Calculated properties

PbO [P21/c] by r2SCAN → ε∞ (r2SCAN) 6.22
ZnRb2Te3 [C2/m] by r2SCAN+rVV10 → crystallographic density Dx 4.50 g cm⁻³, energy relative to competing phases 65 meV per atom, cohesive energy per atom 2.63 eV atom⁻¹
Sc2Se3 [P-31m] by HSE06 → calculated minimum direct band gap 1.61 eV; vs measured: Sc2Se3 (Fddd): band gap 2.13 eV
CuPd2Fe [I4/mmm] by PBE → crystallographic density Dx 9.97 g cm⁻³, energy relative to competing phases -20 meV per atom, cohesive energy per atom 4.08 eV atom⁻¹, density of states at the Fermi level 0.45 per eV per atom
β-SbO2 by HSE06 → net spin moment 0.00 μB per atom
Nb4Na2O11 [Cmm2] by LDA → crystallographic density Dx 4.59 g cm⁻³; vs measured: Nb4Na2O11 (C2/c): density 4.82 g/cm³ (X-ray density)
Pd3Mn3Si2As [P-62m] by r2SCAN → degree of spin polarization of the current 76 %, minimum plasma energy ħω_p over all directions 3.25 eV, ωp (maximum over directions) 3.26 eV, ρλ figure of merit 25.3 10⁻¹⁶ Ω m², best-axis resistivity scaling figure of merit ρ0 × λ 25.1 10⁻¹⁶ Ω m², resistivity × electron MFP, worst axis 25.5 10⁻¹⁶ Ω m²
2H-MoSeS by r2SCAN+D4 → minimum energy spacing between the highest and second-highest valence bands near the band edge 0.32 eV, mh* along the lightest direction 0.77 m_0, largest principal effective mass of holes 1.07 m_0, splitting between the top two valence bands at the VBM 0.78 eV, avg. intralayer electron eff. mass 0.68 m_0
Sb2O5C [Fdd2] by r2SCAN → enthalpy of formation -1.31 eV atom⁻¹
α-PtZr by PBEsol → net spin moment 0.00 μB per atom
Al2GaNi2 [P-3m1], wavelength: 633, thickness: 10 by PBE → lowest principal plasma energy 4.24 eV, reflectivity R(λ = 633 nm) 49 %, LSPR quality factor −ε′/ε″ (λ = 633 nm) 0.00, lightness L* 74, red–green coordinate a* 1, CIE 1976 colour parameter b* 1
InLi3Br6 [C2/m] by r2SCAN+rVV10 → average volume per atom 24.6 Å³/atom
Ni2PrAs2 [I4/mmm] by r2SCAN → crystallographic density Dx 8.10 g cm⁻³, energy relative to competing phases 9 meV per atom, density of states at the Fermi level 0.35 per eV per atom
Ga3BO6 [Pnma] by r2SCAN → enthalpy of formation -2.19 eV atom⁻¹
Bi3TeBr7 [R3m] by HSE06+D3 → calculated band gap 2.70 eV
NbTiS2 [P-6m2] by r2SCAN → r2SCAN resistivity of a square wire of width 8 nm at 300 K 23.9 μΩ-cm
CrAgSe2 [R3m] by r2SCAN → effective mass of electrons 0.52 m_0
AgICl2 [Ibam] by r2SCAN+D4 → crystallographic density Dx 4.08 g cm⁻³
PdNa2H2 [I4/mmm] by r2SCAN → net spin moment 0.00 μB per atom
TlBiS2 [R3m] by r2SCAN → average volume per atom 27.6 Å³/atom; vs measured: TlBiS2 (R-3m): volume 26.59 Å³/atom (295 K, diffraction)
AlCd2CuTe4 [I-42m] by DD-r2SCANH with spin-orbit coupling → offset of the lowest direct gap above the band gap computed with DD-r²SCANH 0.00 eV
BN [Cmme] by r2SCAN, of the electrons alone → birefringence δ 0.558, RI 2.001; vs measured: BN (hexagonal layered (hBN), P63/mmc): size of the birefringence 0.9 (single crystal, at 250 nm, optically negative, imaging spectroscopic ellipsometry); BN (phase not stated): refractive index 2.1
HfNa2Se3 [C2/m], gap: G0W0 by the Bethe-Salpeter equation (on r2SCAN's bands, from G0W0's gap) → calculated first bright exciton energy (based on the G0W0 gap) 3.06 eV
TaCsB2O6 [Cm] by r2SCAN → highest zone-centre vibrational wavenumber excluding the longitudinal-optical (LO) shift 1379 1/cm, Raman shift of the strongest line from 120 to 400 cm⁻¹ 140 1/cm, scattering efficiency S of the strongest band at Raman shifts from 120 to 400 cm⁻¹ 252.3 10⁻⁹ per cm and steradian, total Raman scattering efficiency in the 120–400 cm⁻¹ range (excluding LO modes) 318.3 10⁻⁹ per cm and steradian, area of the most intense Raman band in the 120–400 cm⁻¹ range as a percentage of the full-spectrum area 28 %